{"formula": "AuCs2S4V", "sg": "Fddd, No. 70", "xc": "r2SCAN+rVV10", "volume [Å³ per atom]": 29.8}
{"formula": "Tm3Sc3S8", "sg": "R-3m", "xc": "DFT-PBE", "volume [Å³ per atom]": 21.1}
{"formula": "Sr3MnS5", "sg": "P63/m", "xc": "DFT (r2SCAN)", "volume [Å³ per atom]": 22.8}
{"formula": "LiMo3O8Y", "sg": "P3m1, No. 156", "xc": "r2SCAN+U", "volume [Å³ per atom]": 12.3}
{"formula": "Au7PPd2", "sg": "P-6m2, No. 187", "xc": "DFT (r2SCAN)", "volume [Å³ per atom]": 16.9}
{"formula": "Br3V", "sg": "R-3c, No. 167", "xc": "r2SCAN+U+rVV10", "volume [Å³ per atom]": 25.2}
{"formula": "K2AlF5·H2O", "sg": "Cmcm, No. 63", "experiment": "volume 12.71 Å³/atom (diffraction)", "xc": "DFT (r2SCAN)", "volume [Å³ per atom]": 12.3}
{"formula": "CuF8Mo", "sg": "P42_12, No. 90", "xc": "r2SCAN+U", "volume [Å³ per atom]": 17.9}
{"formula": "Mn2NTi", "sg": "P4/mmm, No. 123", "xc": "r2SCAN+rVV10", "volume [Å³ per atom]": 11.4}
{"formula": "As2Cd3SnTe2", "sg": "Pmc2_1, No. 26", "xc": "DFT-PBEsol", "volume [Å³ per atom]": 30.9}
{"formula": "β-KSiH3", "sg": "Pnma", "experiment": "volume 16.26 Å³/atom (diffraction)", "xc": "DFT-PBE", "volume [Å³ per atom]": 16.5}
{"formula": "CeZrSb", "sg": "I4/mmm", "xc": "DFT (r2SCAN)", "volume [Å³ per atom]": 27.6}